First-principles data

Calculations on CdPt2YP (P4/nmm) with PET-MAD-S 1.6 (machine-learned potential) (remark: doubtful: it relaxed to a cell whose proportions differ from the given one's by over 8%) yield a volume of 19.7 Å³/atom.
With PBE, we obtain for TiCoCu2 (Pmmm) (+0.75% uniaxial strain along [100]) a volume of 12.5 Å³/atom.
With PET-OMat-S (machine-learned potential), we obtain for Mn3Zn (I4/mmm) a volume of 12.4 Å³/atom.
Calculations on ThSb (Pm-3m) with PBEsol yield a volume of 27.7 Å³/atom. Experiment gives ThSb (Fm-3m) a volume of 31.52 Å³/atom (diffraction).
With r2SCAN, we obtain for In4Cu7Pd (P-3m1) a volume of 15.0 Å³/atom.
Calculations on CdPbSSe (R3m) with PBE yield a volume of 29.6 Å³/atom.
With LDA, we obtain for CdCl2-type nickel chloride (-4.5% biaxial strain parallel to (0001)) a volume of 17.1 Å³/atom. In experiments on unstrained NiCl2 (R-3m), the volume is 20.31 Å³/atom (diffraction).
With PBE+D3(BJ), we obtain for In4Te2SeS (P3m1) (P3m1-type order, 25% pairs of dissimilar atoms) a volume of 31.2 Å³/atom.
Calculations on Mn2CsP2 (I4/mmm) with PBEsol (remark: doubtful: the run may have ended in a false, metastable or unconverged electronic or spin state) yield a volume of 20.4 Å³/atom. When it is measured, the volume is 23.87 Å³/atom (diffraction).
Calculations on NiPdGe2 (Pmn21) (-2.4% biaxial strain parallel to (010)) with LAK yield a volume of 15.3 Å³/atom.
With PET-OMat-S (machine-learned potential), we obtain for Pt3CoFe4 (I4/mmm) (-1.2% biaxial strain parallel to (001)) a volume of 13.2 Å³/atom.
Calculations on L21 Ni2MnGe (under an applied pressure of 5 GPa) with LDA yield a volume of 11.1 Å³/atom.
Calculations on Al3SbPAs (P3m1) with PET-OMAD-S+D3(BJ) (machine-learned potential) yield a volume of 23.2 Å³/atom.
Calculations on vacancy-ordered double perovskite Rb2TeCl6 (Fm-3m) with PET-MAD-S 1.6 (machine-learned potential) yield a volume of 30.4 Å³/atom. Experiment gives it a volume of 29.77 Å³/atom (diffraction).
With PBEsol, we obtain for Ni4CoFe5 (P2/m) (+0.5% biaxial strain parallel to (001)) a volume of 10.8 Å³/atom.
With LDA, we obtain for Ga3PAs2 (Imm2) a volume of 21.3 Å³/atom.
With PET-MAD-S 1.6 (machine-learned potential), we obtain for CuAl (P21/m) a volume of 13.5 Å³/atom. Measurements on CuAl (C2/m) find a volume of 14.03 Å³/atom (diffraction).
With PET-OMAD-S (machine-learned potential), we obtain for Sr2OCl2 (Cmmm) a volume of 23.2 Å³/atom.
With PET-OMAD-S (machine-learned potential), we obtain for zinc silicon nitride (P3m1) (+2.4% biaxial strain parallel to (0001)) a volume of 10.9 Å³/atom.
With PET-OMat-S (machine-learned potential), we obtain for Ni3Pd2PtCo2 (Pmm2) a volume of 12.7 Å³/atom.
Calculations on gamma′-AlPt3 with MEAM (force field) yield a volume of 14.5 Å³/atom.
Calculations on LuYLa2O6 (P3m1) (-3% biaxial strain parallel to (0001)) with PBEsol yield a volume of 14.0 Å³/atom.
With EAM (force field), we obtain for Co6TaTi (P4/mmm) a volume of 12.5 Å³/atom.
With PET-OMat-S (machine-learned potential), we obtain for WZrTe8 (P422) a volume of 30.4 Å³/atom.
Calculations on auricupride (Cu3Au) with r2SCAN yield a volume of 13.1 Å³/atom. As measured, Cu3Au (Pm-3m) has a volume of 13.08 Å³/atom (diffraction).
Calculations on NbMoCN (Pmm2) with SCAN yield a volume of 10.7 Å³/atom.
With r2SCAN, we obtain for InScO3 (R32) (-1% biaxial strain parallel to (0001)) a volume of 12.2 Å³/atom.
With PBE, we obtain for ordered Ta0.5Nb0.5C (P-6m2) a volume of 13.2 Å³/atom.
Calculations on thiospinel Ti2LiS4 with PBE yield a volume of 18.7 Å³/atom.
Calculations on SnGe2C3 (Cc) (Cc site ordering) with PET-MAD-S 1.6 (machine-learned potential) yield a volume of 13.2 Å³/atom.
With PBE+D3(BJ), we obtain for Re4Se5Te3 (P3m1) a volume of 20.9 Å³/atom.
With PBE, we obtain for LaNaOS (P4/nmm) a volume of 20.3 Å³/atom.